[r2SCAN] rhombohedral LiLa2FeO6 (space group R-3, #148), +1.2% equibiaxial strain in (0001): volume = 11.4 Å³ per atom
[PBEsol] In4As3Sb (space group Pc): volume = 29.8 Å³ per atom
[vdW-DF-cx] CaTiO2Se (space group Amm2), at 10 GPa: volume = 14.6 Å³ per atom
[AM05] cubic aluminum phosphide: volume = 20.8 Å³ per atom
[PBE+U] NaFe2AgF7 (space group Imma): volume = 13.9 Å³ per atom
[MACE-MPA-0 (machine-learned potential)] monoclinic LaLuTa2O8 (space group C2, #5), -2.4% equibiaxial strain in (100): volume = 12.6 Å³ per atom
[MACE-MPA-0 (machine-learned potential)] tetragonal HfSnO4 (space group P-4m2, #115): volume = 11.5 Å³ per atom
[PET-OMat-S (machine-learned potential)] cubic Ni20B6Sn3 (space group Fm-3m, #225): volume = 10.5 Å³ per atom [experiment: volume = 10.26 Å³/atom (diffraction)]